DFT results

| crystal | symmetry | system | lab value | functional | remark | result |
|---|---|---|---|---|---|---|
| W4VN5 | P-6m2 | - | - | PBEsol | - | ΔHf -0.53 eV atom⁻¹ |
| NaP2RbZn2 | P-3m1, trigonal | - | - | r2SCAN | - | ΔHf -0.55 eV atom⁻¹ |
| orthorhombic tridymite (SiO2) | C2221 | -3% uniaxial strain along [001] | unstrained SiO2 (C2221): volume = 15.08 Å³/atom (diffraction) | PBEsol | - | V/N 14.8 Å^3/atom |
| InGaAs2 | I-42d | - | - | PET-OMat-S (machine-learned potential) | - | ΔHf -0.28 eV atom⁻¹ |
| Cu3Ge2Ni4 | P-3m1, trigonal | - | - | MACE-MPA-0 (machine-learned potential) | - | C44 36.73 GPa; Poisson's ratio from the Hill-averaged bulk and shear moduli 0.409; isotropic aggregate VP 4.787 km/s; polycrystalline transverse sound velocity 1.877 km/s; Debye temperature (elastic) 277.9 K |
| Ag2CsKO4 | C2, monoclinic | ε_biax = -1% in the (001) plane | - | r2SCAN+D3(BJ) | - | total (electronic + ionic) dielectric constant 6.6 |
| SiSnSrZn2 | I4mm, tetragonal | - | - | HSE06 | - | D(E) averaged from about 0.2 eV below to about 0.2 eV above EF 0.185 states/eV per atom |
| GeNd2Ru2Si | P4mm, tetragonal | at a pressure of 4 GPa | - | PBEsol+SOC | - | net magnetization 1.18 μ_B/atom |
| CSY2 | R3m, rhombohedral | - | - | PET-OMAD-S (machine-learned potential) | - | Hill-averaged shear modulus GH 64.41 GPa; E_Hill 159.8 GPa; C11 186.9 GPa; C12 58.56 GPa; C13 51.52 GPa; C33 227.9 GPa |
| Cu2P2Zr | P-3m1, trigonal | [0001] axis strained uniaxially by +3% | - | PET-OMat-S (machine-learned potential) | without LO-TO splitting | ω_max(Γ) 319 cm^-1 |
| AuCuPd | I4mm, tetragonal | - | - | EAM (force field) | doubtful: it relaxed to a cell whose proportions differ from the given one's by over 8% | lowest zone-centre optic mode frequency (negative when imaginary) 98.16 cm^-1 |
| YZnP | P-6m2 | - | - | PBEsol | - | D(E) averaged from about 0.2 eV below to about 0.2 eV above EF 0.133 states/eV per atom; Hill-averaged shear modulus GH 56.81 GPa; E_Hill 142.8 GPa; C11 172.3 GPa; C12 78.04 GPa; C13 63.80 GPa |
| CuC2N3 | Cmcm | +2% biaxial strain in the (001) plane | unstrained CuC2N3 (Cmcm): highest zone-centre phonon = 2294 cm⁻¹ (powder, Raman and infrared spectroscopy) | r2SCAN+D3(BJ) | without LO-TO splitting | ω_max(Γ) 2400 cm^-1 |
| In2N7Sc2Y3 | R3m, rhombohedral | - | - | r2SCAN+D3(BJ)-ATM | - | ΔHf -1.47 eV atom⁻¹ |
| HfTaIn4 | P4/mmm | - | - | r2SCAN+SOC | - | V/N 22.3 Å^3/atom |
| BaSrBi2O2Se3 | Cm | - | - | MACE-MPA-0 (machine-learned potential) | - | ΔHf -1.59 eV atom⁻¹ |
| MgNi2AsP | Fmm2 | - | - | HSE06 | - | V/N 14.1 Å^3/atom |
| Ta8Al | I4/mmm | +0.5% biaxial strain in the (001) plane | - | PBEsol | - | V/N 17.5 Å^3/atom |
| Hf2RuTi2 | R-3m, rhombohedral | - | - | r2SCAN | - | V/N 18.0 Å^3/atom |
| TiTaCu | P4/nmm | - | - | r2SCAN | - | unit-cell parameter a 3.210 Å; c-axis lattice parameter 9.010 Å; mass density 10.46 g/cc; average nearest-neighbor distance 2.684 Å; d_min(Cu–first shell) 2.597 Å; longest Cu bond length in the first coordination shell 2.664 Å |
| SnTe4Zn2 | P-42m, tetragonal | - | - | OFR2 | - | ΔHf -0.32 eV atom⁻¹ |
| SrHN | I4mm | - | - | PBEsol | - | C13 25.26 GPa; C33 135.5 GPa; C44 8.35 GPa; Poisson's ratio from the Hill-averaged bulk and shear moduli 0.322 |
| InSc2AlSb4 | R3m | - | - | PBEsol | - | electron effective mass 1.36 m_0 |
| NaAuCdSiS2Se2 | P1 | - | - | PBEsol | - | V/N 23.6 Å^3/atom |